Computed values

Crystal & Symmetry & System & Theory & Remark & Result & lab value \\
\hline
Au$_3$Na$_2$KAs$_2$ & R-3m, rhombohedral & neutral K vacancy, 32-atom cell & hybrid DFT (HSE06) & - & computed widest gap in the density of states around E$_F$ 0.621 eV; computed energy gap between occupied and unoccupied states 0.000 eV & - \\
modified spinel Mg$_2$SiO$_4$ & - & - & AM05 & - & computed widest gap in the density of states around E$_F$ 4.821 eV; computed energy gap between occupied and unoccupied states 4.821 eV & Mg2SiO4 (forsterite, Pnma): band gap 8.7 eV (300 K, normal-incidence specular reflectance) \\
ZrBrCl & - & sheet & DFT (r2SCAN) & - & computed widest gap in the density of states around E$_F$ 0.649 eV; computed energy gap between occupied and unoccupied states 0.649 eV & - \\
TlHgInCl6 & P312 & - & mBJ & - & computed widest gap in the density of states around E$_F$ 3.579 eV; computed energy gap between occupied and unoccupied states 3.579 eV & - \\
TiAg$_2$K$_2$Se$_4$ & C222, orthorhombic & - & hybrid DFT (HSE06) & - & computed widest gap in the density of states around E$_F$ 2.179 eV; computed energy gap between occupied and unoccupied states 2.179 eV & - \\
SnSi$_7$ & Pmm2, orthorhombic & - & hybrid DFT (HSE06) & - & computed widest gap in the density of states around E$_F$ 0.501 eV; computed energy gap between occupied and unoccupied states 0.501 eV & - \\
Ca$_3$AsP$_2$ & P-62m, hexagonal & neutral interstitial N, 36-atom cell & DD-r²SCANH & doubtful & computed widest gap in the density of states around E$_F$ 0.813 eV; computed energy gap between occupied and unoccupied states 0.813 eV & - \\
γ-Ge$_3$N$_4$ & - & N-site Cl, 6.25% Cl & hybrid DFT (HSE06) & doubtful & computed widest gap in the density of states around E$_F$ 0.716 eV & - \\
Al$_2$Ga$_5$Sb$_7$ & Cm, monoclinic & Ga-site Sn (site 5 of 5), 1 in 15 & hybrid DFT (HSE06) & - & computed widest gap in the density of states around E$_F$ 0.611 eV; computed energy gap between occupied and unoccupied states 0.000 eV & - \\
InGa5P2As4 & Pmm2 & Hg substituting for Ga (site 1 of 5), 1 in 10 & optB88-vdW & - & computed widest gap in the density of states around E$_F$ 0.241 eV; computed energy gap between occupied and unoccupied states 0.000 eV & - \\
KLaTi2O6 & P4/mmm & neutral Ti vacancy, 40-atom cell & vdW-DF-cx & doubtful: the moment doesn't fit the electron count, so bands are partly filled on this k-mesh & computed widest gap in the density of states around E$_F$ 1.538 eV; computed energy gap between occupied and unoccupied states 0.000 eV & - \\
rhombohedral AlLaO$_3$ & - & La-site Pb, 1 in 8 & PBE0 & - & computed widest gap in the density of states around E$_F$ 4.498 eV; computed energy gap between occupied and unoccupied states 1.517 eV; net spin magnetisation per cell 1 μB; largest local spin magnetic moment μ$_{spin}$ 0.207 μB & undoped AlLaO3 (R-3c): band gap 5.6 eV (single crystal, optical measurement) \\
Al$_2$Ga$_3$InAs$_6$ & Pm, monoclinic & - & DFT (LDA) & - & computed widest gap in the density of states around E$_F$ 0.310 eV; computed energy gap between occupied and unoccupied states 0.310 eV & - \\
Sn$_2$HfS$_2$Se$_4$ & P3m1, trigonal & - & HSE06+D3(BJ) & - & computed widest gap in the density of states around E$_F$ 1.310 eV; computed energy gap between occupied and unoccupied states 1.310 eV & - \\
AlPS3Se & P1 & Br substituting for S (site 2 of 3), 1 in 18 & DFT (r2SCAN) & - & computed widest gap in the density of states around E$_F$ 0.808 eV; computed energy gap between occupied and unoccupied states 0.808 eV & - \\
Cr$_5$CsS$_8$ & C2/m, monoclinic & - & r²SCAN0 & not the ground state & computed widest gap in the density of states around E$_F$ 2.635 eV; computed energy gap between occupied and unoccupied states 2.635 eV; largest local spin magnetic moment μ$_{spin}$ 3.022 μB & - \\